First-principles data

Within r2SCAN, Li2LaBiTe4 (P2/m) is found to have a V/N of 31.0 A^3/atom.
Within r2SCAN+rVV10+SOC, TaRhAu2 (P4/mmm) (on the lattice of TaRhNi2) is found to have a near-Fermi-level density of states (DOS, window half-width ≈ 0.2 eV) of 1.000 states/eV per atom and a Fermi velocity averaged over the Fermi surface of 2.674 10⁵ m/s.
Hf3N2O3 (Cmcm) (on the lattice of Ti3N2O3) was studied in HSE06, where its calculated energy gap equals 4.56 eV.
Within r2SCAN, Rb2YSbTe4 (P2/m) is found to have an a of 7.878 Å, a length of lattice vector b of 4.520 Å, a c-axis length of 8.870 Å, a D_calc of 4.903 g cm⁻³, an average nearest-neighbor distance of 3.246 Å and a β (conventional cell) of 107.0 deg.
Within r2SCAN, Pd5SnGe (P4/mmm) is found to have an electrical resistivity at 300 K of 12.3 μΩ-cm.
HgZn3S2Se2 (Pm) (+1% uniaxial strain along [100]) was studied in r2SCAN, where its minimum optical phonon frequency ω_min at the Γ point (imaginary modes negative) equals 30.63 cm^-1.
Within r2SCAN, InGa2BN4 (R3m) is found to have a calculated energy gap of 1.25 eV.
Within PBEsol, Zr3MoIr2 (Cmmm) (on the lattice of Ti3MoIr2) is found to have a minimum optical phonon frequency ω_min at the Γ point (imaginary modes negative) of 110.0 cm^-1.
V2CuC (R-3m) (on the lattice of V2RhC) was studied in r2SCAN, where its basal-plane ρ_e-ph at 300 K equals 36.28 μΩ-cm, its phonon resistivity ρ_ph parallel to c at T = 300 K equals 38.54 μΩ-cm, its λ_ep equals 0.585 and its mean free path l_e of conduction electrons at 300 K equals 2.861 nm.
Sr2Pd3 (Immm) was studied in r2SCAN, where its B_0 equals 67 GPa.
Within DSH, AgAlSiS4 (I-4) is found to have a calculated energy gap of 4.25 eV.
Within PBEsol, AgIn3As2Se2 (P-4m2) is found to have a shear modulus (VRH average) of 19.05 GPa, a Hill-averaged Young's modulus of 51.19 GPa, a stiffness matrix element C11 of 87.18 GPa, a stiffness matrix element C12 of 31.41 GPa, a stiffness matrix element C13 of 46.16 GPa and a stiffness matrix element C33 of 70.15 GPa.
Ag2ZnPbS4 (I-4) was studied in r2SCAN, where its minimum optical phonon frequency ω_min at the Γ point (imaginary modes negative) equals 30.81 cm^-1.
V3In (Pm-3n) was studied in PBEsol, where its minimum optical phonon frequency ω_min at the Γ point (imaginary modes negative) equals 76.17 cm^-1.
Within SevenNet-0 (machine-learned potential), MgMnPt2 (Pmmm) is found to have a B_0 of 142 GPa.
SrLa2Cu (P4mm) was studied in r2SCAN, where its V/N equals 33.2 A^3/atom.
CaLaIrRuSn2 (Pmm2) was studied in HSE06, where its near-Fermi-level density of states (DOS, window half-width ≈ 0.4 eV) equals 0.441 states/eV per atom and its frequency of the highest optical mode at Γ in the computed cell equals 213.2 cm^-1.
In2AlN3 (P3m1) (-0.5% uniaxial strain along [0001]) was studied in N12, where its energy difference ΔE with respect to the unstrained lattice equals 0.318 meV per atom and its tension-positive uniaxial stress equals -1.390 GPa.
Rb2LuGaBr3Cl3 (P1) was studied in HSE06, where its frequency of the highest optical mode at Γ in the computed cell equals 248.1 cm^-1.
NaBaAgGeSe4 (I-4) was studied in PBEsol, where its formation energy equals -0.90 eV atom⁻¹.
Within PBEsol, Li2InAlSe4 (I-4) is found to have a formation energy of -0.95 eV atom⁻¹.
TiRhNi2 (P4/mmm) was studied in PBEsol, where its V/N equals 12.1 A^3/atom.
InAl4SbAs4 (R3m) was studied in MS2 (remark: doubtful), where its average electron effective mass equals 0.35 m0.
Within LDA, Sr2TeBr2 (R-3m) (+1.5% uniaxial strain along [0001]) is found to have a calculated lowest direct band-gap energy E_dir of 2.993 eV.
Within LDA, V2Zn5Pt (C222) is found to have a net spin moment of 0.29 μB per atom.
Within SevenNet-l3i5 (machine-learned potential), MgZnSe2 (R-3m) is found to have a formation energy of -0.80 eV atom⁻¹.
Within r2SCAN, MgCdHg3S5 (R3m) is found to have a V/N of 25.2 A^3/atom.
Within HSE06, PbSbO2F (P21/m) is found to have a calculated lowest direct band-gap energy E_dir of 3.704 eV.
NiSbSe (Pmn2_1) was studied in LDA, where its V/N equals 18.6 A^3/atom. Experiment gives NiSbSe (P213) a volume of 18.79 Å³/atom (diffraction).
cadmium germanium phosphide chalcopyrite was studied in r2SCAN, where its B_0 equals 74 GPa.
Within Stillinger-Weber (force field), CdZn2Se3 (Imm2) is found to have a V/N of 24.3 A^3/atom.
Within HSE12s, GaIn3N3As (P3m1) is found to have a stiffness matrix element C44 of 27.58 GPa, a Poisson's ratio (Voigt–Reuss–Hill average) of 0.340, an aggregate compressional wave velocity V_P of 5.119 km/s, a polycrystalline shear wave velocity of 2.519 km/s and a Debye temperature from elastic wave velocities of 328.8 K.